1. monoclinic palladium niobium sulfide (PdNb2S6) (space group #12), 2D form, 1 layer: DFT (r2SCAN) work function 5.67 eV
2. orthorhombic ordered Sn0.5Si0.5O2 (space group #20), fluorine replacing oxygen (site 1 of 2), 1 in 16: DFT (r2SCAN) net spin moment of the cell 1 μB, largest spin moment on one atom 0.115 μB
3. Ti (space group P6/mmm): DFT-PBEsol volume 16.6 Å³/atom [experimental value: Ti (P63/mmc): volume = 17.66 Å³/atom (diffraction)]
4. orthorhombic tantalum molybdenum sulfide (TaMoS4) (space group #59): r²SCAN+rVV10 formation energy -1.15 eV/atom
5. rhombohedral Sb2SeTe2 (space group #160), 2D form, 3 layers: optB88-vdW cleavage energy 0.47 J/m2
6. monoclinic ordered Mg0.75Zn0.25O (space group #12), copper replacing zinc, 1 in 4: LDA+U calculated widest gap near the Fermi level 1.753 eV, calculated gap between filled and empty levels 1.229 eV
7. orthorhombic ordered WS1.5Te0.5 (space group #44): PBE+D3(BJ) lattice constant a 3.231 Å, lattice constant b 25.76 Å, lattice constant c 5.556 Å
8. monoclinic titanium orthosilicate (space group #5), tantalum replacing titanium, 1 in 6: optB88-vdW (remark: doubtful: it includes the strain energy of another functional's geometry) substitution energy 2.22 eV
9. rock-salt barium oxide, (110) slab, 9.8 Å film: MACE-MPA-0 (machine-learned potential) surface energy 0.76 J/m2
10. hexagonal Ge2Sb2Te5 (space group P-3m1), neutral Ge-on-Sb antisite, 36-atom cell: rVV10 mean outward shift of the defect site's first shell of neighbours -0.042 Å, largest shift of a host atom 0.238 Å
11. Si2SnGe (space group Pm): hybrid DFT (HSE06) calculated band gap 0.60 eV
12. Th2SiGe, (010) film, about 12 Å thick (on the ordered crystal's own axes), with Lu for the outermost Th: DFT-PBEsol mean distance to the nearest neighbour 2.829 Å, height between the outermost atoms 10.14 Å, distance from a replaced site to the nearest atom of the rest of the film 2.798 Å
13. CoAl6 (space group R-3m), Ga substituting for Al (site 1 of 3), 1 in 24: DFT (LDA) substitution energy 0.19 eV
14. MnFeCo (space group Fmm2): DFT-PBEsol volume 10.7 Å³/atom
15. 3C-silicon carbide, nitrogen replacing carbon, 1 in 16: PBE0 (remark: doubtful) net spin moment of the cell 0.250 μB, largest spin moment on one atom 0.007 μB
16. tetragonal lead tin telluride (PbSn4Te5) (space group #139), neutral tin-site vacancy (site 1 of 2), 30-atom cell, from the pure elements: DFT-PBE formation energy 1.48 eV